Simulation summary

When tetragonal CrRh2Pb (I4/mmm) (biaxially strained by +2% in the (001) plane) is calculated with r²SCAN, the a is 4.250 Å, the c is 7.176 Å, the density is 11.91 g/cc, the average distance from each atom to its closest neighbor is 2.781 Å, the d_min(Cr–first shell) is 2.781 Å and the maximum first-shell Cr–neighbour separation r_max is 3.005 Å.
When orthorhombic MoN (Pnma) (-2.4% [001] uniaxial strain) is calculated with r²SCAN, the a is 5.670 Å, the b lattice parameter is 2.869 Å, the c is 4.901 Å, the density is 9.159 g/cc, the average distance from each atom to its closest neighbor is 2.147 Å and the d_min(Mo–first shell) is 2.147 Å. When unstrained MoN (hexagonal) is measured, the density is 9.18 g/cm³ (theoretical density).
We ran r²SCAN on trigonal Sn4GeSi3 (P3m1) (under 3 GPa) and found that its a is 4.135 Å, its c is 14.10 Å, its density is 5.026 g/cc, its average distance from each atom to its closest neighbor is 2.523 Å, its d_min(Sn–first shell) is 2.557 Å and its maximum first-shell Sn–neighbour separation r_max is 2.699 Å.
When monoclinic ScBiO3 (Cc) (+0.75% [001] uniaxial strain) is calculated with PBEsol, the a is 9.820 Å, the b lattice parameter is 5.772 Å, the c is 10.10 Å, the density is 7.400 g/cc, the average distance from each atom to its closest neighbor is 2.110 Å and the d_min(Bi–first shell) is 2.197 Å.
We ran r²SCAN on rhombohedral CdHg2Zn2S5 (R3m) and found that its a is 4.005 Å, its c is 50.07 Å, its density is 5.761 g/cc and its average distance from each atom to its closest neighbor is 2.431 Å.
We ran r²SCAN on Ag2InF5 (Cmcm) (+0.5% biaxial strain in the (010) plane) and found that its a is 4.253 Å, its b lattice parameter is 12.53 Å, its c is 10.43 Å, its density is 5.087 g/cc, its average distance from each atom to its closest neighbor is 2.133 Å and its d_min(F–first shell) is 2.042 Å.
We ran r²SCAN on tetragonal ZrS (P4/nmm) (biaxially strained by -1.5% in the (110) plane) and found that its a is 3.581 Å, its c is 5.477 Å, its density is 5.831 g/cc, its average distance from each atom to its closest neighbor is 2.581 Å, its d_min(S–first shell) is 2.581 Å and its maximum first-shell S–neighbour separation r_max is 2.809 Å. As measured, unstrained ZrS (P4/nmm) has a = 3.55, c = 6.31 Å (diffraction).
We ran r2SCAN+D3(BJ) on rhombohedral WSnS2Se2 (R3m) and found that its a is 3.447 Å, its c is 37.76 Å, its density is 6.729 g/cc, its average distance from each atom to its closest neighbor is 2.545 Å, its d_min(Sn–first shell) is 2.553 Å and its maximum first-shell Sn–neighbour separation r_max is 2.660 Å.